First-principles data

In$_2$Se$_3$ [No. 160] / HSE06 / electronic band gap at the HSE06 level 1.34 eV; vs observed: band gap 1.25 eV (alpha (3R), rhombohedral layered, 300 K, scanning tunnelling spectroscopy)
Sr2NiFeO6 [Fm-3m] / HSE06 / electronic band gap at the HSE06 level 0.00 eV
KPtF$_6$ [No. 148] / HSE06 / electronic band gap at the HSE06 level 1.32 eV
Cs$_3$NiO$_2$(O$_2$)$_2$ [No. 2] / HSE06 / electronic band gap at the HSE06 level 2.22 eV
rhombohedral AgMnF₃ [#167] / HSE06 / electronic band gap at the HSE06 level 2.79 eV
Sr$_2$Co$_2$O$_5$ [No. 38] / HSE06 / electronic band gap at the HSE06 level 2.61 eV
LiAg2BiNiO5 [C2/m] / HSE06 / electronic band gap at the HSE06 level 1.23 eV
CsFeO$_2$ [No. 227] / HSE06 / electronic band gap at the HSE06 level 4.98 eV
EuHf(BO$_3$)$_2$ [No. 148] / HSE06 / electronic band gap at the HSE06 level 3.33 eV
LiTi$_2$Cl$_6$ [No. 146] / HSE06 / electronic band gap at the HSE06 level 1.53 eV
TlOs$_2$O$_4$(PO$_4$) [No. 5] / HSE06 / electronic band gap at the HSE06 level 1.74 eV
LaPuOF$_5$ [No. 187] / HSE06 / electronic band gap at the HSE06 level 2.40 eV